Task: estimate the LAK on r2SCAN geometries result for an O atom (bonded to 1 In and 2 Ga at 1.85 to 2.17 Å) in underdense amorphous InGaZnO4 of density 5.24 g/cm³ (undefected host, quenched structure no. 5) (remark: such values missed their lab check; a learned potential made the glass).
Answer: ¹⁷O NMR quadrupolar coupling parameter C_Q 3.79 MHz

Task: estimate the r²SCAN result for monoclinic (P21/c) HfO2 with Y on 6.25% of the cation sites and Nb on 6.25% of the cation sites (stress-free, one quasi-random Hf28Y2Nb2O64 cell).
Answer: tr(ε^S)/3 (static, relative) 18.7, smallest principal static relative permittivity, strain-clamped 15.2, intermediate principal clamped static permittivity ε^S 19.6 and ε_max^S (static, largest principal value) 21.4

Q: What does r2SCAN with HSE06 band edges give for As_i in tetragonal BaTiO3 (P4mm, tetragonal) (remark: the perfect host is probably unstable at 0 K; a lower state may be missing)?
A: The most positive stable charge state is 5 e and the lowest stable charge state is -1 e.

Q: What does HSE06 give for oxygen vacancy in a metal-insulator-metal structure with amorphous HfO2 and Ru(0001) electrodes (site in the amorphous HfO2 film with 3 Hf bonds, 3.3 Å from the electrode's outermost plane at interface 1, 10.5×10¹³ cm⁻²) (remark: one site in one model; run without spin)?
A: The number of electrons the electrode gains from the defect, from Bader analysis is 0.75.

Q: What does B2GP-PLYP-D3(BJ)//ωB97X-D3(BJ) give for the dissociative attachment process e + RhOI → O⁻ + RhI in the gas phase (remark: not checked against measurements)?
A: The thermochemical onset at 0 K is 2.65 eV.

Task: estimate the harmonic transition-state theory on optB88-vdW//rev-vdW-DF2 result for the reaction Mo(HI)(NH)I3* → Mo(NH)I3* + HI* on Mo/N-terminated β-Mo2N(001) (remark: the same calculation in rev-vdW-DF2 missed its lab check on barriers; the program warned about an electronic state; only an estimate, as no saddle converged).
Answer: log10 of the forward rate constant in s⁻¹ at 200 °C 10.4, log10 of the forward rate constant in s⁻¹ at 300 °C 10.7, log10 of the forward rate constant in s⁻¹ at 400 °C 10.9 and log10 of the reverse rate constant in s⁻¹ at 300 °C, per site at unit coverages 7.3

Q: What does r2SCAN-D4//PBE0-D3(BJ) give for the gas-phase reaction [BMe2F]2 → 2 BMe2F (remark: not checked against measurements; the dimer is a loose pair)?
A: The enthalpy change of dissociation at 298 K is 12.4 kJ mol⁻¹.

Q: What does HSE06 give for N on O's site in Si2N2O (Cmc21) (charge 0, spin 1/2, about Cs symmetry, nucleus: N with 2 Si at 1.70 Å, part of the defect and with the most spin)?
A: The site-projected net spin of p character (PAW sphere) is 0.521 electrons.

Q: What does r²SCAN give for the Σ33 (441)[1-10] symmetric tilt grain boundary in CsCl-type RuAl?
A: The shortest Al-Al contact is 2.51 angstrom, the shortest Al–Ru interatomic distance is 2.32 angstrom and the shortest Ru-Ru contact is 2.28 angstrom.

Task: estimate the r2SCAN+rVV10 result for hydroxylated α-quartz SiO2(0001) (9.7 geminal silanols per nm²) with 0.7 OH per nm² exchanged for F (simulation cell with a 1.44 nm² cross-section parallel to the surface).
Answer: shift of the vacuum level from the unmodified surface, relative to the potential deep in the slab 0.01 eV

Task: estimate the r2SCAN ΔSCF on r2SCAN+rVV10 geometries result for a C atom (in CH3; bonded to 3 H, and to Ir of the surface) of the adsorbed product of the step Pt(MeCp)Me3 → Pt(MeCp)Me2* + Me* on adsorbate-free Ir (111) facet (surface concentration Γ = 0.98 nm⁻²) (remark: not checked against measurements; the product may have lower forms).
Answer: core-level C 1s binding-energy shift (relative to C bonded to 3 H and C in gaseous Pt(MeCp)Me3, after adding the adsorbate-free surface's work function) -2.40 eV, initial-state part of the C 1s shift (relative to C bonded to 3 H and C in gaseous Pt(MeCp)Me3, after adding the adsorbate-free surface's work function) 0.71 eV and final-state (screening) part of the C 1s shift (relative to C bonded to 3 H and C in gaseous Pt(MeCp)Me3, after adding the adsorbate-free surface's work function) -3.11 eV

Q: What does r²SCAN give for rock salt ZnO with Ca on 4.17% of the cation sites (stress-free, one quasi-random Zn46Ca2O48 cell) (remark: not checked against measurements)?
A: The unit-cell dimension a is 4.289 angstrom.

Q: What does r2SCAN+rVV10//PBE0-D3(BJ) give for the gas-phase reaction Zr(N(CH3)2)4 → ZrH(N(CH3)2)3 + CH3NCH2 (remark: not checked against measurements)?
A: The reaction enthalpy at 298 K is 193.1 kJ mol⁻¹.

Task: estimate the r2SCAN+rVV10//rev-vdW-DF2 result for I adatom layer on RhAl(110) terminated by both Al and Rh atoms (1.01 nm² of surface per periodic cell) (remark: not checked against measurements).
Answer: mean energy of formation per adsorbate from I2(g) at 6.9 per nm² -1.65 eV and mean energy of formation per adsorbate from I2(g) at 7.9 per nm² -1.46 eV

Q: What does PBEsol give for randomly placed Al atoms on Os sites in Os2Al3 (I4/mmm) (6.0 per 100 lattice sites, or 15% of the Os sites)?
A: The typical nearest-neighbour Os–Os separation is 3.07 angstrom, the typical separation of Os from its nearest Al neighbour is 2.52 angstrom and the typical nearest-neighbour Al–Al separation is 2.65 angstrom.

Q: What does optB88-vdW//rev-vdW-DF2 give for the reaction 3 IrCp(CO)2(g) + 5 SiH4(g) → Ir3Si5(s) + 3 CpH(g) + 6 CO(g) + 17/2 H2(g) (remark: this method missed its lab check, putting depositions too far uphill)?
A: The reaction energy without zero-point or thermal corrections is -1.83 eV, the ΔG at 200 °C with each gas at 1 bar is -7.70 eV, the ΔG at 300 °C with each gas at 1 bar is -8.83 eV and the ΔG at 400 °C with each gas at 1 bar is -9.97 eV.

Q: What does HSE06 on r2SCAN geometries give for an O atom (bonded to 1 Ga and 3 Zn; 2.79 Å from the defect) at interstitial H (charge -1; as H on metal; nearest metals Zn at 1.7 Å, Ga at 1.9 Å, Zn at 2.6 Å, Ga at 2.9 Å and In at 3.0 Å) in amorphous mixed oxide of indium, gallium and zinc in the atomic proportions 1:2:1 (remark: such values missed their lab check; a learned potential made the glass; usually not the lowest form at this charge; includes a lasting rearrangement of the glass)?
A: The ¹⁷O NMR quadrupolar coupling parameter C_Q is 1.95 MHz.

Task: estimate the PBEsol result for PbTaSe2 (P-6m2, hexagonal) (remark: the lattice has imaginary phonons at 295 K in one or more functionals).
Answer: length of lattice vector a 3.423 angstrom and unit cell dimension c 9.346 angstrom
Experiment gives it a = 3.45, c = 9.35 Å (alpha phase, hexagonal, X-ray diffraction).

Task: estimate the harmonic transition-state theory on optB88-vdW//rev-vdW-DF2 result for the elementary step SiIN(CH3)2* + * → SiN(CH3)2* + I* on C54-TiSi2(111) with Si termination (remark: the same calculation in rev-vdW-DF2 missed its lab check on barriers).
Answer: log10 of the forward rate constant in s⁻¹ at 200 °C 9.6, log10 of the forward rate constant in s⁻¹ at 300 °C 10.4, log10 of the forward rate constant in s⁻¹ at 400 °C 10.9 and log10 of the reverse rate constant in s⁻¹ at 300 °C, per site at unit coverages 10.5

Q: What does PBE0-D3(BJ)//ωB97X-D3(BJ) give for the gas-phase dissociative electron attachment e⁻ + YH(OMe)2 → YH(OMe) + OCH3⁻ (remark: not checked against measurements)?
A: The thermochemical onset at 0 K is 3.32 eV.

Q: What does r²SCAN give for an O atom (bonded to 1 In, 1 Ga and 2 Zn at 1.93 to 2.12 Å) in amorphous mixed oxide of indium, gallium and zinc in the atomic proportions 1:3:6 (undefected host, quenched structure no. 4) (remark: such values missed their lab check; a learned potential made the glass)?
A: The ¹⁷O NMR quadrupolar coupling parameter C_Q is -1.71 MHz and the electric field gradient asymmetry parameter is 0.38.

Q: What does ωB97M-V/SMD//B3LYP-D4 give for the solution-phase oxidation by HO2⁻ of the Ge–Si linkage in Ge(SiH3)3–SiH3 (a cluster mimicking SiGe, with water as solvent) (1 M etchant, +3 explicit H2O, multi-step oxidation) (remark: this method missed its lab check; the vibrations don't confirm a saddle; a lower path may exist; ωB97M-V's barriers for Ge and SiGe are far above those from measured etch rates)?
A: The gas-phase electronic energy term in the Gibbs free energy barrier ΔG‡ at 25 °C is -87.9 kJ mol⁻¹, the ΔΔG‡_solv (continuum model, 25 °C) is 63.1 kJ mol⁻¹, the ΔZPVE term in ΔG‡ (25 °C) is 6.5 kJ mol⁻¹, the thermal enthalpy correction to ΔG‡ (excluding ZPE) at 25 °C is 0.4 kJ mol⁻¹ and the entropy correction (-TΔS) to the Gibbs activation energy at 25 °C is 51.8 kJ mol⁻¹.

Task: estimate the r2SCAN+rVV10 on rescaled rev-vdW-DF2 geometries result for a single In_Si defect 4.4 Å beneath the Si-terminated t-MoSi2(112) surface (remark: the same calculation in rev-vdW-DF2 missed its lab check on pure metals).
Answer: ΔE_sub (In from InH3(g) − 3/2 H2(g), Si to Si(s)) 0.14 eV

Q: What does HISS + transition-state theory with r2SCAN prefactors give for interstitial hydrogen in amorphous indium gallium zinc oxide (In:Ga:Zn = 3:2:1) (model 7 (174 atoms/cell)) (remark: a learned potential made the glass; the activation energy is too high, to judge by measurements)?
A: The E_a(D) of the defect (q = +1, 100–400 °C) is 1.39 eV and the log10 of the pre-exponential factor of the diffusion coefficient in cm²/s, q = +1, from 100 to 400 °C is -1.1.